Calculated properties

1. MgHfIrIn in F-43m, no. 216: DFT (PBEsol) ΔEf -0.5 eV per atom
2. SrMgZn2Ge2 in P-3m1: SCAN ΔEf -0.4 eV per atom
3. Mg3YZn4 in P4/mmm, no. 123: PET-OMAD-S (machine-learned potential) ΔEf -0.2 eV per atom
4. Cs2SnCl3Br in I4mm, no. 107: GAM (remark: doubtful: it includes the strain energy of another functional's geometry) ΔEf -1.6 eV per atom
5. HfAuAl in F-43m: RPA@r2SCAN ΔEf -0.5 eV per atom
6. Hf2NbTe6 in P-31m: HSE06+D3(BJ) ΔEf -0.8 eV per atom
7. AuCu in P-6m2, no. 187: r2SCAN meta-GGA ΔEf 0.0 eV per atom; vs measured: AuCu (P4/mmm): formation enthalpy = -18 kJ/mol (at 320 K, by liquid tin solution calorimetry)
8. BaB2PbO6 in R-3, no. 148: SCAN (remark: doubtful: it includes the strain energy of another functional's geometry) ΔEf -2.4 eV per atom
9. Tl2SnMg2Te4 in C2/m, no. 12: DFT (PBEsol) ΔEf -0.5 eV per atom
10. TaRhPt2 in P4/mmm, no. 123: MS-PBEl (remark: doubtful: it includes the strain energy of another functional's geometry) ΔEf -0.7 eV per atom
11. LuRu3B2 in P6/mmm: GAM ΔEf -0.4 eV per atom
12. LaScAuSi2 in I-4m2, no. 119: r2SCAN-L (remark: doubtful: it includes the strain energy of another functional's geometry) ΔEf -0.7 eV per atom